Calculated properties

[rVV10] cubic SrF2 (Fm-3m, no. 225): longitudinal acoustic velocity (vL) = 5.27 km s⁻¹, transverse acoustic velocity = 2.81 km s⁻¹, Debye temperature TD = 367 K [observed: longitudinal speed of sound = 5.208 km/s (fluorite, 300 K, Hill average of single-crystal constants, ultrasonic pulse), transverse speed of sound = 2.856 km/s (fluorite, 295 K, Hill average of single-crystal constants, ultrasonic pulse), Debye temperature = 380 K (from elastic constants, ultrasonic elastic constants at low temperature)]
[r²SCAN+D3] grossular (Ca3Al2Si3O12): longitudinal acoustic velocity (vL) = 9.42 km s⁻¹, transverse acoustic velocity = 5.53 km s⁻¹, Debye temperature TD = 838 K [observed: longitudinal speed of sound = 9.31 km/s (grossular, 298 K, Voigt-Reuss-Hill average), transverse speed of sound = 5.498 km/s (295 K, Voigt-Reuss-Hill average of measured elastic constants), Debye temperature = 819 K (298 K, from elastic constants)]
[OFR2] rhombohedral Sb: longitudinal acoustic velocity (vL) = 3.64 km s⁻¹, transverse acoustic velocity = 2.07 km s⁻¹, Debye temperature TD = 209 K [observed: longitudinal speed of sound = 3.4 km/s, transverse speed of sound = 1.73 km/s (293 K), Debye temperature = 200 K (rhombohedral, 298 K, calorimetric)]
[AM05] Cu (Fm-3m, no. 225): longitudinal acoustic velocity (vL) = 5.15 km s⁻¹, transverse acoustic velocity = 2.56 km s⁻¹, Debye temperature TD = 373 K [observed: longitudinal speed of sound = 5010 m/s, or 5.01 km/s (298 K, rolled), transverse speed of sound = 2.27 km/s (approximate), Debye temperature = 343 K (compiled low-temperature limit)]